Computed values

compound, symmetry, system, experiment, theory, remark, result
TaRhCo2, "P4/mmm, No. 123", "neutral Co vacancy defect, 32-atom cell", -, DFT-PBEsol, -, DOS within ~0.4 eV of EF 0.977 states/eV per atom
WCu5(10-10) surface, "P6_322, No. 182", 3.9 Å film, -, DFT-PBE, -, DOS within ~0.2 eV of EF 0.573 states/eV per atom
ordered Sc0.25Ga0.75N, "Pm-3m, No. 221", -, -, SevenNet-l3i5 (machine-learned potential), -, ΔHf -0.48 eV/atom
Sc2O2S, "P6_3/mmc, No. 194", "neutral O vacancy defect, 30-atom cell", -, B3LYP, doubtful, calculated largest gap near EF 1.826 eV
Hf2TaWC3, "R3m, No. 160", "Nb at the Ta position, 1 in 4", -, RPBE, doubtful: it includes the strain energy of another functional's geometry, ΔE_sub 0.18 eV
La6YLuO12, "R-3, No. 148", -, -, MACE-MPA-0 (machine-learned potential), -, single-crystal elastic constant C44 44.05 GPa; maximum zone-centre phonon frequency ω_max of the modelled cell 530.0 cm⁻¹; enthalpy of mixing ΔH_mix from the R-3 end members La3YO6 and La3LuO6 4.886 meV per atom
Nb6BiSb, Pm-3, -, -, DFT-PBE, -, DOS within ~0.4 eV of EF 0.597 states/eV per atom
CSi3, R3m, -, -, GFN1-xTB (tight binding), doubtful: it relaxed to a cell whose proportions differ from the given one's by over 8%, DOS within ~0.4 eV of EF 0.120 states/eV per atom
thortveitite-type In2Si2O7(110) surface, -, 10.4 Å film, -, DFT-PBEsol, -, conduction band minimum below the vacuum level 4.99 eV
In4NP2As(11-20) surface, "R3m, No. 160", 4.0 Å film, -, RPBE, doubtful: it includes the strain energy of another functional's geometry, specific surface energy 0.26 J/m^2
α-quartz SiO2(0001) surface, "P3_221, No. 154", 9.1 Å film, "SiO2 (quartz, P3121): mean surface energy 0.78 J/m² (powder)", SevenNet-l3i5 (machine-learned potential), -, specific surface energy 2.19 J/m^2
SrSbSe3, "R-3, No. 148", "two-dimensional crystal, 1 layer", -, rev-vdW-DF2, -, ionization energy 6.15 eV
TiVO4(010) surface, "Cmmm, No. 65", 6.6 Å film, -, DFT-PBE, -, specific surface energy 0.17 J/m^2
thortveitite-type Y2Si2O7, -, -, "volume 12.91 Å³/atom (100 K, diffraction)", DFT-PBEsol, -, volume per atom 13.0 Å³/atom
bcc Li, -, -, -, DFT-PBE, -, DOS within ~0.4 eV of EF 0.475 states/eV per atom
CoNi2Si6(100) surface, "I4/mmm, No. 139", 5.7 Å film, -, DFT (r2SCAN), -, specific surface energy 1.73 J/m^2